Q: What does HSE06 hybrid DFT give for Sn$_{2}$GeO$_{6}$ in P2$_{1}$/c?
A: The total magnetic moment per atom is 0.0 μB per atom.

Q: What does r2SCAN meta-GGA give for L12 ScPt$_{3}$?
A: The E$_{form}$ is -1.1 eV per atom.
Experimentally, ScPt3 (Pm-3m) has a formation enthalpy of -380 kJ/mol.

Q: What does r2SCAN meta-GGA give for WCrSn in P4/nmm?
A: The total magnetic moment per atom is 0.0 μB per atom.

Q: What does r2SCAN meta-GGA give for Hf$_{2}$N$_{2}$Te in P6$_{3}$/mmc?
A: The ρ$_{calc}$ is 10.44 g cm⁻³, the atomization energy per atom is 6.55 eV per atom and the total density of states (TDOS) at E$_{F}$ is 0.07 per eV per atom.

Task: estimate the r2SCAN+rVV10 result for Sr$_{2}$MgHgP$_{2}$F$_{2}$ in P$\bar{4}$m2.
Answer: E$_{form}$ -2.1 eV per atom

Q: What does r2SCAN meta-GGA give for Sc4Hf4C7 in P2/m (remark: the magnetic order is undecided)?
A: The total magnetic moment per atom is 0.1 μB per atom.

Q: What does r2SCAN meta-GGA give for a (010)-oriented surface of Bi$_{3}$TaO$_{7}$ in C222$_{1}$?
A: The surface energy per unit area is 0.5 J m⁻².

Task: estimate the r2SCAN meta-GGA result for Ho$_{5}$Tm$_{3}$Os$_{2}$Al$_{2}$ in F$\bar{4}$3m.
Answer: average energy of a set of vacancies 1.66 eV